Simulation summary

Crystal	Symmetry	System	Method	Remark	Result	measured
Al2Ru4NbTi	R-3m, rhombohedral	-	r2SCAN	-	density of states N(E) averaged over approximately EF ± 0.2 eV 0.525 states/eV per atom	-
SnIn	Cmme, orthorhombic	(0 1 0) slab, 6.9 Å thick film	r2SCAN	doubtful	density of states N(E) averaged over approximately EF ± 0.2 eV 0.365 states/eV per atom	-
beta-molybdenum monoboride	Cmcm, orthorhombic	(0 0 1) slab, 10.7 Å thick film	r2SCAN	-	density of states N(E) averaged over approximately EF ± 0.2 eV 0.589 states/eV per atom	-
HfNbN2	C2/m	(010) surface, 6.1 Å film	r2SCAN	-	density of states N(E) averaged over approximately EF ± 0.2 eV 0.510 states/eV per atom	-
body-centered cubic strontium	-	(0 0 1) slab, 7.0 Å thick film	r²SCAN+rVV10	-	density of states N(E) averaged over approximately EF ± 0.2 eV 1.576 states/eV per atom	-
Ge5Si3C2	R3m, rhombohedral	(11-20) slab, 5.4 Å thick film	PBEsol	-	density of states N(E) averaged over approximately EF ± 0.2 eV 0.394 states/eV per atom	-
PdPtSi2	Pmn21, orthorhombic	(1 0 0) slab, 7.1 Å thick film	PBE	-	density of states N(E) averaged over approximately EF ± 0.2 eV 0.383 states/eV per atom	-
TiCrC2	R-3m	-	r2SCAN	doubtful	density of states N(E) averaged over approximately EF ± 0.2 eV 0.468 states/eV per atom; average vF 2.992 10⁵ m/s	-
PdFeMnSi	-	(110) slab, roughly 8 Å in thickness, outermost Fe sites occupied by Cr	PBEsol	-	density of states N(E) averaged over approximately EF ± 0.2 eV 0.536 states/eV per atom; DOS spin polarization near EF 20.85 %; maximum local spin moment 3.733 Bohr magnetons	-
B2 FeCo	-	(1 1 0) slab, 5.9 Å thick film	PBEsol	-	density of states N(E) averaged over approximately EF ± 0.2 eV 0.750 states/eV per atom; DOS spin polarization near EF -55.75 %; maximum local spin moment 2.816 Bohr magnetons	-
fcc cobalt	-	(1 1 1) slab, 8.1 Å thick film	LDA	-	density of states N(E) averaged over approximately EF ± 0.2 eV 0.892 states/eV per atom; DOS spin polarization near EF -63.12 %; maximum local spin moment 1.728 Bohr magnetons	-
L12 Cu3Al	-	-	PBE	-	density of states N(E) averaged over approximately EF ± 0.2 eV 0.303 states/eV per atom; average vF 10.52 10⁵ m/s	-
NiPtRu2	P4mm, tetragonal	(1 1 0) slab, 5.7 Å thick film	WC	-	density of states N(E) averaged over approximately EF ± 0.2 eV 1.265 states/eV per atom	-
α-germanium	-	-	PBE	-	density of states N(E) averaged over approximately EF ± 0.2 eV 0.011 states/eV per atom	-
Cd3Ca	Pm-3m, cubic	(1 1 1) slab, 13.2 Å thick film	PBE	doubtful	density of states N(E) averaged over approximately EF ± 0.2 eV 0.518 states/eV per atom	-
CoAl6	-	(001) film, about 13 Å thick, with Ga for the outermost Al	PBE	-	density of states N(E) averaged over approximately EF ± 0.2 eV 0.450 states/eV per atom	-
MnP-type nickel germanide	-	(1 0 0) slab, 5.4 Å thick film	PBE	-	density of states N(E) averaged over approximately EF ± 0.2 eV 0.677 states/eV per atom	-
B19′ TiNi	-	(0 1 0) slab, 11.9 Å thick film	PBE	-	density of states N(E) averaged over approximately EF ± 0.2 eV 0.947 states/eV per atom	-
TaSi2	-	(0001) film, about 9 Å thick, with W for the outermost Ta	PBE	-	density of states N(E) averaged over approximately EF ± 0.2 eV 0.590 states/eV per atom	-
CuFe	P4/mmm, tetragonal	(1 1 0) slab, 3.5 Å thick film	PBEsol	-	density of states N(E) averaged over approximately EF ± 0.2 eV 1.079 states/eV per atom; DOS spin polarization near EF -73.46 %; maximum local spin moment 2.706 Bohr magnetons	-
VTa2N3	P-62m, hexagonal	(10-11) slab, 9.6 Å thick film	PBEsol	-	density of states N(E) averaged over approximately EF ± 0.2 eV 0.411 states/eV per atom	-
1T-platinum diselenide	-	-	r2SCAN	-	density of states N(E) averaged over approximately EF ± 0.2 eV 0.191 states/eV per atom	-
NiPtGeSi	P21/m, monoclinic	(0 1 0) slab, 3.6 Å thick film	r2SCAN	doubtful	density of states N(E) averaged over approximately EF ± 0.2 eV 0.320 states/eV per atom	-
PtMg2Si	P63/mmc, hexagonal	(10-10) slab, 11.0 Å thick film	PBE	doubtful	density of states N(E) averaged over approximately EF ± 0.2 eV 0.304 states/eV per atom	-
alpha-Pd3Nb	-	(1 0 0) slab, 5.8 Å thick film	r2SCAN	-	density of states N(E) averaged over approximately EF ± 0.2 eV 0.927 states/eV per atom	-
Heusler SnFeRu2	-	-	WC	-	density of states N(E) averaged over approximately EF ± 0.2 eV 0.642 states/eV per atom; average vF 3.375 10⁵ m/s; DOS spin polarization near EF 63.57 %; maximum local spin moment 2.989 Bohr magnetons	ordered moment 3.16 μB (for Fe, at 15 K, by neutron diffraction, on a powder)
NbSe2	P63/mmc	sheet, 4 layers	r2SCAN	-	density of states N(E) averaged over approximately EF ± 0.2 eV 0.871 states/eV per atom	-
gamma-CuTi	P4/nmm, tetragonal	(1 1 0) slab, 8.8 Å thick film	r2SCAN	-	density of states N(E) averaged over approximately EF ± 0.2 eV 0.714 states/eV per atom	-
InAgYNa	P4mm, tetragonal	(1 1 0) slab, 7.7 Å thick film	LDA	-	density of states N(E) averaged over approximately EF ± 0.2 eV 0.757 states/eV per atom	-
MoW5	Cmmm, orthorhombic	(0 1 0) slab, 9.0 Å thick film	LDA	doubtful	density of states N(E) averaged over approximately EF ± 0.2 eV 0.852 states/eV per atom	-
CoIr	C2/m, monoclinic	(0 0 1) slab, 4.3 Å thick film	RPBE	-	density of states N(E) averaged over approximately EF ± 0.2 eV 1.339 states/eV per atom; DOS spin polarization near EF -3.82 %; maximum local spin moment 1.759 Bohr magnetons	-
NbTaAsP	Imm2, orthorhombic	-	LDA	-	density of states N(E) averaged over approximately EF ± 0.2 eV 0.165 states/eV per atom	-